First-principles data

compound; space group; system; functional; remark; result; observed
angelellite (Fe4As2O11); P-1; -; GGA-PBEsol; "not the ground state; doubtful: the moment doesn't fit the electron count, so bands are partly filled on this k-mesh"; "DOS within ~0.4 eV of EF 0.477 states/eV per atom; spin polarization near the Fermi level -49.44 %; highest spin moment of any atom 3.785 Bohr magnetons"; ordered moment 4.37 μB (for Fe, neutron powder diffraction)
MnLiAs; P4/nmm; V_{As}[0], 24 atoms per supercell, pure elements as reference; DFT-LDA; doubtful: it includes the strain energy of another functional's geometry; ΔEf 3.83 eV; -
Ga4FeSr; Pmma; Al_{Ga} (4-fold site), sublattice concentration 1/16; HSE03; doubtful: a label or description may not fit the structure that was computed; total magnetic moment per cell 7.834 Bohr magnetons; -
AuPd8Fe2; -; (001)-oriented film, thickness: approx. 12 Å, indexing: ordered cell, substitution: Cu for outermost Pd; HSE; doubtful: the cells may be in different spin or electronic states, so their differences needn't come from the stated change; E_vac − EF 4.40 eV; -
Cd7HgS7Se; Cm; neutral Cd interstitial, 32-atom cell; HSE; -; "calculated largest gap near EF 0.838 eV; calculated occupied-unoccupied gap 0.838 eV"; -
Pt3V2; I4/mmm; -; vdW-DF3-opt1; -; DOS within ~0.4 eV of EF 0.831 states/eV per atom; -
MnPdP; P4/nmm; (100) surface, 9.1 Å film; DFT-LDA; doubtful: it includes the strain energy of another functional's geometry; surface energy per unit area 2.23 J/m^2; -
RhLaSb2; -; (100)-oriented film, thickness: approx. 13 Å, indexing: ordered cell, substitution: Lu for outermost La; GGA-PBEsol; -; DOS within ~0.2 eV of EF 0.680 states/eV per atom; -
BaCo2N2; I4/mcm; (101) surface, 5.0 Å film; HSE; doubtful; DOS within ~0.2 eV of EF 0.352 states/eV per atom; -
ZnIrY; P31m; Y_{i}[0], 27 atoms per supercell, pure elements as reference; TM; doubtful: it includes the strain energy of another functional's geometry; ΔEf 2.00 eV; -
FeRuLa2Si4(010) surface; Amm2; film thickness 10.5 Å; MACE-MPA-0 (machine-learned potential); -; surface energy per unit area 1.43 J/m^2; -
h-yttrium indate; -; W_{Y} (site 2 of 2), sublattice concentration 1/6; GGA-PBEsol; doubtful; "total magnetic moment per cell 1.688 Bohr magnetons; highest spin moment of any atom 0.963 Bohr magnetons"; -
Ni12Co5FeMn2; Pm; -; PET-OMat-S (machine-learned potential); -; B0 181 GPa; -
GaPt6Mg; P4/mmm; Cu_{Pt} (next to 4 Mg and 8 Pt), sublattice concentration 1/24; HSE; -; DOS within ~0.4 eV of EF 0.508 states/eV per atom; -
InZn3Co8Mn4; Pm-3m; -; PBEsol+DMFT; -; "highest long-lived on-site d-electron moment in the paramagnetic (PM) phase 3.189 Bohr magnetons; largest instantaneous d-electron local moment 3.417 Bohr magnetons"; -
In3Ni2; P-3m1; Ta_{Ni}, sublattice concentration 1/12; MS-B86bl; doubtful: it includes the strain energy of another functional's geometry; substitution energy E_sub 2.22 eV; -
ordered Sn0.0625Si0.4375Ge0.5; Pmm2; V_{Si}[0] (site 3 of 5), 32 atoms per supercell, pure elements as reference; GGA-PBEsol; -; ΔEf 2.18 eV; -
K3BAs2(110) surface; C2/c; film thickness 6.3 Å; DFT-LDA; -; CBM depth below vacuum 2.03 eV; -
Tl2VF4; I4/mmm; -; r²SCAN; -; "DOS within ~0.4 eV of EF 0.380 states/eV per atom; spin polarization near the Fermi level 69.56 %; highest spin moment of any atom 2.536 Bohr magnetons"; -
InZnBa2(110) surface; Fm-3m; film thickness 14.5 Å; PBEsol+D3(BJ); -; DOS within ~0.2 eV of EF 0.932 states/eV per atom; -
Hf4Sb2AsP; -; (11-20)-oriented film, thickness ≈ 8 Å; r²SCAN; -; DOS within ~0.2 eV of EF 0.556 states/eV per atom; -
magnesium metasilicate post-perovskite; -; Cr_{Si}, doped with 8.33% chromium; PBEsol+U; -; "total magnetic moment per cell 2 Bohr magnetons; highest spin moment of any atom 2.146 Bohr magnetons"; -
Ge2Te2S(100) surface; Cmc21; film thickness 7.7 Å; MACE-MPA-0 (machine-learned potential); -; surface energy per unit area 0.18 J/m^2; -
Cu3Au-type SnNi3; -; -; rev-vdW-DF2; -; DOS within ~0.4 eV of EF 0.851 states/eV per atom; -
La2AgAl7; P4mm; neutral Al vacancy (site 4 of 5), 40-atom cell, from the pure elements; HSE; doubtful: it includes the strain energy of another functional's geometry; ΔEf 1.06 eV; -
Pb2AcNaS4(100) surface; I4/mmm; film thickness 14.8 Å; BEEF-vdW; doubtful: it includes the strain energy of another functional's geometry; surface energy per unit area 0.39 J/m^2; -
Au2Pt7; P-31m; -; EAM (force field); -; volume 16.2 Å³ per atom; -
Pd6Ge2Sb; P-62m; -; PET-OMat-S (machine-learned potential); -; B0 138 GPa; -
Zn2CdSTe2(100) surface; I-4m2; film thickness 4.2 Å; HISS; -; CBM depth below vacuum 3.04 eV; -
Bi2PtSe; R-3m; -; HSE; -; DOS within ~0.4 eV of EF 0.426 states/eV per atom; -
CuCa4Se5; Immm; -; PET-MAD-S 1.6 (machine-learned potential); -; maximum phonon frequency at Γ (simulation cell) 247.1 cm-1; -
Co3Ni4Cu; P4mm; -; GGA-PBEsol; -; B0 224 GPa; -